Calculated properties

compound	space group	method	cell volume per atom [Å^3/atom]	experimental value
Rb4Ge(P2S6)2	C2/c, no. 15	BLYP	34.5	volume = 27.35 Å³/atom (293 K, diffraction)